First-principles data

When tetragonal FrLiPo2Zn in I-4m2, #119 is calculated with DFT-HSE06, the calculated band gap is 1.3 eV.
We ran HSE12s on hexagonal CaPtSn in P-62m, #189 and found that its calculated band gap is 0.0 eV.
When the (010) surface of orthorhombic ordered In0.5Al0.5N in Pna21, #33 (10.0 Å thick film) is calculated with HSE12s, the calculated band gap is 2.6 eV. As measured, In0.5Al0.5N (alloy, wurtzite, P63mc) has an optical gap of 2.56 eV (film, sputtered on sapphire, degenerate n-type 10^20-10^21 cm-3, Burstein-Moss shifted).
We ran DFT-HSE06 on the (010) surface of orthorhombic ordered Cd0.2Hg0.8Se0.2Te0.8 in Imm2, #44 (4.6 Å thick film) and found that its calculated band gap is 1.7 eV.
When the (110) surface of tetragonal WZn3Zr4 in P4/mmm, #123 (7.1 Å thick film) is calculated with DFT-HSE06, the calculated band gap is 0.0 eV.
When the (11-20) surface of wurtsalt N2ZnZr in P3m1, #156 (8.2 Å thick film) is calculated with DFT-PBEsol, the calculated band gap is 2.1 eV.
We ran HSE06+D3(BJ) on monoclinic GePdSe4 in P2/m, #10 and found that its calculated band gap is 0.0 eV.
When trigonal Au5In2Sb2 in P-3m1, #164 is calculated with DFT-r2SCAN, the calculated band gap is 0.0 eV.
When the (010) surface of RbKSe5 in Cm (16.8 Å film) is calculated with DFT-r2SCAN, the calculated band gap is 1.0 eV.
When the (100) surface of BaCuCoF6 in C2 (11.2 Å film) is calculated with HISS, the calculated band gap is 3.5 eV.
We ran N12 on orthorhombic La2N2Ni in Fmmm, #69 and found that its calculated band gap is 0.0 eV.
We ran DFT-HSE06 on a (10-10) thin film of AsPdRh (roughly 11 angstroms thick, using the ordered phase's crystallographic axes, outermost palladium atoms replaced by copper) and found that its calculated band gap is 0.0 eV.
When Pb2Ti4O9Cl2 in C2/m is calculated with DFT-PBEsol, the calculated band gap is 2.0 eV.
When ZrMnIrSi in F-43m is calculated with DD-PBE0, the calculated band gap is 0.9 eV.
When a sheet of ZnMoO4 in C2/c (2 layers) is calculated with DFT-HSE06, the calculated band gap is 4.2 eV. Experiment gives ZnMoO4 (P2/c) an optical gap of 3.17 eV (at an unstated temperature, by optical absorption, on a powder of microcrystals).
We ran DFT (LDA) on hexagonal IrSeTeZr6 in P-62c, #190 and found that its calculated band gap is 0.0 eV.
When Bi2Sb2AsP3 in Cm is calculated with DFT-PBEsol, the calculated band gap is 0.0 eV.
When tetragonal Be3CdTe4 in I-42m, #121 is calculated with DFT-PBEsol, the calculated band gap is 1.9 eV.
When SnSi3Ge4C8 in Fmm2 is calculated with N12-SX, the calculated band gap is 2.4 eV.
When a (001) thin film of BiTiZn (~14 Å thick ({001} of the parent tetragonal lattice)) is calculated with DFT-HSE06, the calculated band gap is 0.0 eV.
When BiSb2GaTe6 in Cm is calculated with HSE06+D3, the calculated band gap is 0.7 eV.
When a (100) thin film of Au2BaMgZn (roughly 9 Å in thickness, outermost Au sites occupied by Pd) is calculated with DFT-HSE06, the calculated band gap is 0.0 eV.
We ran DFT-HSE06 on the (110) surface of beta-GeN2Sr2 (4.8 Å thick film) and found that its calculated band gap is 1.7 eV.
When the (100) surface of tetragonal F2OSb2Sr2Zr2 in I4/mmm, #139 (6.5 Å thick film) is calculated with DFT-PBEsol, the calculated band gap is 0.0 eV.